First-principles data

| Compound | Symmetry | experiment | Functional | Cell volume per atom [Å^3/atom] |
|---|---|---|---|---|
| YNi3 | Pm-3m | YNi3 (R-3m): volume = 14.57 Å³/atom (diffraction) | DFT-PBEsol | 13.6 |